Simulation summary

| formula | space group | case | observed | method | result |
|---|---|---|---|---|---|
| WCl4 | C2/m | - | formation enthalpy = -443 kJ/mol, or -0.918 eV/atom (298 K) | r2SCAN+rVV10 | formation energy -1.11 eV/atom |
| euclase (BeAlSiO4(OH)) | - | - | c = 4.633 Å (euclase, monoclinic, single crystal, 300 K, P21/a setting, single-crystal XRD, on the paper's own axes) | MS2 | lattice constant a 4.628 Å; lattice constant b 14.316 Å; lattice constant c 4.775 Å; cell angle β 100.24 degrees |
| rock-salt CsF | Fm-3m | on the r2SCAN structure | band gap = 9.9 eV (rocksalt) | r2SCAN0 | computed band gap 8.41 eV |
| Fe3Al | Fm-3m | - | ordered moment = 1.46 μB (D03, for Fe, Fe1 site) | BLYP | spin moment of Fe 2.41 μB |